{"formula": "tetragonal AuAg9", "sg": "P4/m, No. 83", "xc": "LDA (VWN)", "density of states within about 0.2 eV of the Fermi level [states/eV per atom]": 0.265}
{"formula": "hexagonal Sr9Te2SeC9", "sg": "P-62m, No. 189", "case": "lattice fixed to that of Ca9Te2SeC9", "xc": "rSCAN", "theoretical smallest direct gap [eV]": 1.560}
{"formula": "Sc2CuAgTe4", "sg": "Ima2", "xc": "r2SCAN0", "theoretical band gap [eV]": 1.92}
{"formula": "tetragonal SiO2 (silicon(IV) oxide)", "sg": "I4_1/amd, No. 141", "case": "+0.5% [100] uniaxial strain", "xc": "non-SCC DFTB (tight binding)", "volume [Å³ per atom]": 19.0, "experiment": "unstrained SiO2 (P3221): volume = 12.55 Å³/atom (diffraction)"}
{"formula": "tetragonal Al4PtNiIr4Mn2Hf4", "sg": "I-42m, No. 121", "xc": "HSE03", "theoretical band gap [eV]": 0.00}
{"formula": "hexagonal Al3InSe4", "sg": "P6_3mc, No. 186", "xc": "rev-vdW-DF2", "median energy of the optical transitions [eV]": 4.707, "hole mass (harmonic mean over directions) [m_e]": 0.372}
{"formula": "rhombohedral Al2ZrHfN4", "sg": "R3m, No. 160", "xc": "PET-OMat-S (machine-learned potential)", "shear modulus (Hill average) [GPa]": 142.2, "Young's modulus (Hill average) [GPa]": 354.7, "elastic constant C11 [GPa]": 422.2, "elastic constant C12 [GPa]": 165.7, "elastic constant C13 [GPa]": 109.0, "elastic constant C33 [GPa]": 490.4}
{"formula": "monoclinic BaAs2O6", "sg": "C2/c, No. 15", "case": "-0.75% [001] uniaxial strain", "xc": "PBEsol", "remark": "doubtful", "hole mass (harmonic mean over directions) [m_e]": 1.751}
{"formula": "triclinic Tl3ZnAsSe4", "sg": "P1, No. 1", "case": "+1% equibiaxial strain in (001), other strain components zero", "xc": "HSEsol", "theoretical smallest direct gap [eV]": 0.687}
{"formula": "orthorhombic Mo2Re2TaTi", "sg": "Imm2, No. 44", "case": "at p = 20 GPa", "xc": "r2SCAN", "lattice constant a [Å]": 5.033, "lattice constant b [Å]": 5.133, "lattice constant c [Å]": 7.189, "density [g/cm³]": 14.18, "mean distance to the nearest neighbour [Å]": 2.674, "shortest distance from Mo to its first shell of neighbours [Å]": 2.516}
{"formula": "triclinic C8H6Br4", "sg": "P-1, No. 2", "case": "at p = 6 GPa", "xc": "LDA", "theoretical smallest direct gap [eV]": 2.812}
{"formula": "YGe2", "sg": "I41/amd", "case": "on the lattice of YSi2", "xc": "PBEsol", "density of states within about 0.2 eV of the Fermi level [states/eV per atom]": 0.356}